Simulation summary

Ti2ZrBa3O9 in Pmm2 (under an applied pressure of 3 GPa) was studied in rigid-ion Morse (force field) (remark: doubtful), where its average volume per atom equals 13.3 Å³/atom.

Within HSE06+D3(BJ), C16H6N4O4 in P21 (remark: without LO-TO splitting) is found to have a highest phonon wavenumber at q = 0 (without LO–TO splitting) of 3287 cm⁻¹.

Ba3SrMg2Si4O14 in Cm (+3% uniaxial strain along [010]) was studied in HSE06, where its first-shell Ba bond distance (max.) equals 2.967 Å and its average strain perpendicular to the loading direction equals -0.806 %.

Within PBEsol+DMFT, ZnNi3S4 in P-43m is found to have a max. long-lived d moment (PM state) of 0.182 μB, a maximum short-time (τ = 0) d-shell moment of 1.094 μB and a QP mass enhancement of 1.427.

Zr2VW3 in P4/mmm was studied in rVV10, where its density of states within about 0.2 eV of the Fermi energy equals 1.339 states/eV per atom.

Within PET-OMAD-S (machine-learned potential), SnGe5N8 in F-43m (on the lattice of SnSi5N8) is found to have a G_VRH of 163.8 GPa, a Young's modulus (Voigt–Reuss–Hill average) of 433.4 GPa, an elastic stiffness constant C11 of 539.2 GPa, an elastic stiffness constant C12 of 343.4 GPa, an elastic stiffness constant C44 of 231.3 GPa and an isotropic Poisson ratio (VRH) of 0.323.

Within PET-OMat-S (machine-learned potential), CoMn2Cr in Fm-3m is found to have an average volume per atom of 12.0 Å³/atom.

Within r2SCAN, In4Cu9 in P-43m (under an applied pressure of 10 GPa) (remark: without LO-TO splitting) is found to have a highest phonon wavenumber at q = 0 (without LO–TO splitting) of 265 cm⁻¹.

Li3N in P6/mmm (+2.4% biaxial strain in the (0001) plane, other dimensions held) was studied in PBEsol (remark: without LO-TO splitting), where its highest phonon wavenumber at q = 0 (without LO–TO splitting) equals 690 cm⁻¹.

K2CaI4 in C2/m was studied in PET-MAD-S 1.6 (machine-learned potential), where its lowest zone-center optical phonon frequency (negative if imaginary) equals 36.28 cm⁻¹.

Within B1WC, InLaS2 in R-3m is found to have a calculated band-gap energy of 2.04 eV.

Within LAK, AlB2-type chromium diboride in P6/mmm (ε_[0001] = +0.5%, uniaxial) is found to have a density of states within about 0.4 eV of the Fermi energy of 0.442 states/eV per atom and a maximum spin magnetic moment on a single atom of 2.247 μB. In experiments on CrB2 (P6/mmm), the ordered moment is 0.5 μB (for Cr, in a cycloidal order, by neutron scattering, on a very thin sample).

CaMgAg4Si2S8 in Amm2 was studied in PET-OMat-S (machine-learned potential) (remark: without LO-TO splitting), where its highest phonon wavenumber at q = 0 (without LO–TO splitting) equals 503 cm⁻¹.

CsCl-type ScAg (ε_biax = -0.5% in the (001) plane) was studied in PBEsol, where its average volume per atom equals 19.3 Å³/atom. As measured, unstrained ScAg (Pm-3m) has a volume of 19.86 Å³/atom (diffraction).

Within PBEsol, GaY3O6 in Cmc21 ((001) plane strained biaxially by +2%, remaining dimensions unchanged) is found to have an effective mass of electrons of 0.44 m0.

Within HSE06, AgMnSi in P4/nmm (remark: doubtful) is found to have a lowest zone-center optical phonon frequency (negative if imaginary) of 49.13 cm⁻¹.